DFT results

crystal, symmetry, system, theory, remark, result, observed
Pt₄CoAl₅, P4/mmm, -, DFT (PBEsol), -, cell parameter a 3.017 Å; lattice parameter c 15.11 Å; ρ 11.76 g/cm^3; nearest-neighbor distance averaged over all atoms 2.598 Å; smallest first-neighbour distance of platinum 2.626 Å; d_max from Pt to its first coordination shell 3.083 Å, -
Ta4SnC2As, P-6m2, +2.4% biaxial strain in the (0001) plane, DFT-LDA, -, N(E) within ~0.2 eV of E_F 0.337 states/eV per atom; strain energy 12.53 meV atom⁻¹; ⟨σ_∥⟩ (tension positive) 6.203 GPa, -
C₆H₄F₄Br₂P₂, P1̄, -, RS-DDH, -, computed band gap 5.05 eV, -
NiAgCuAl, Pmmm, +2% biaxial strain in the (001) plane, r2SCAN meta-GGA, -, d_max from Ni to its first coordination shell 2.729 Å; ε_zz (z normal to the (001) plane) -2.307 %, -
TiV₄Mo, Cmmm, -, r2SCAN+rVV10, -, N(E) within ~0.2 eV of E_F 1.195 states/eV per atom, -
HfSnPt₂S₈, P2/m, -, GW (G0W0 from PBEsol), -, computed band gap 1.67 eV, -
MnZn₂InN, P4/mmm, on the lattice of MnCo2InN, DFT (PBEsol), doubtful, total magnetic moment per atom 0.44 μB per atom, -
Mg₂ZnBN₃, P6₃/mmc, -, DFT (PBEsol), -, bulk modulus B_0 117 GPa, -
SrScNi₂Ga₂, P3̄m1, -, r2SCAN+rVV10, -, N(E) within ~0.2 eV of E_F 0.799 states/eV per atom, -
tin ditelluride, R3̄m, at 2 GPa, HSE06+D3(BJ), -, computed band gap 0.00 eV, -
TlNbOBr₄, C2, +1.6% biaxial strain in the (010) plane, r2SCAN+rVV10, -, volume 27.8 Å³ per atom, -
CoRu, R3̄m, at 9 GPa, r2SCAN-L, -, N(E) within ~0.2 eV of E_F 1.374 states/eV per atom; Fermi velocity averaged over the Fermi surface 4.025 10⁵ m/s, -
gray arsenic, R3̄m, +1.5% uniaxial strain along [11-20], rVV10, -, volume 23.8 Å³ per atom, "unstrained As (R-3m): volume = 21.52 Å³/atom (299 K, diffraction)"
InSbS, C2/m, -, MACE-MPA-0+D3(BJ) (machine-learned potential), -, ΔE_f -0.35 eV per atom, -
Rb2TeCl4Br2, I4/mmm, on the lattice of Cs2TeCl4Br2, vdW-DF3-opt1, -, computed lowest direct bandgap 2.425 eV, -
LaCu₂BiO₂Se₂, P4mm, -, MACE-MPA-0 (machine-learned potential), -, volume 18.1 Å³ per atom, -
LuNi₂TaO₆, R3, -, DFT (PBEsol), -, Hill shear modulus 64.49 GPa; Young's modulus (Voigt–Reuss–Hill average) 172.3 GPa; C11 262.8 GPa; C12 139.4 GPa; C13 134.5 GPa, -
Bi₂SSe₂, C2/m, at 0.5 GPa, r2SCAN+D3(BJ), -, volume 28.5 Å³ per atom, -
ZrPb, Cmcm, -, DFT-LDA, -, N(E) within ~0.2 eV of E_F 0.596 states/eV per atom; Fermi velocity averaged over the Fermi surface 3.045 10⁵ m/s, -
Zn₃SiS₂F₆, P3̄m1, -, HSE06+D3, -, volume 16.2 Å³ per atom, -
PbHgSe₂, Pmc2₁, -, AM05, -, m_h* (harmonic average over directions) 0.592 m0, -
UAs, Fm-3m, -, DFT-LDA, -, N(E) within ~0.2 eV of E_F 3.253 states/eV per atom; Fermi velocity averaged over the Fermi surface 1.172 10⁵ m/s; electron spin polarization in an energy window around E_F 68.19 %; Hill shear modulus 45.50 GPa; Young's modulus (Voigt–Reuss–Hill average) 119.8 GPa; C11 315.6 GPa, -
RbYIn2Br6, R3, +0.8% biaxial strain in the (10-10) plane, HSE06 hybrid DFT, -, lattice parameter c 21.29 Å; ρ 3.558 g/cm^3; nearest-neighbor distance averaged over all atoms 2.953 Å; smallest first-neighbour distance of indium 3.231 Å; d_max from In to its first coordination shell 3.523 Å, -
Pb₃SnZn₂Te₆, P3m1, -, PET-OMat-S (machine-learned potential), without LO-TO splitting, maximum zone-center phonon frequency (no LO-TO splitting) 142 cm⁻¹, -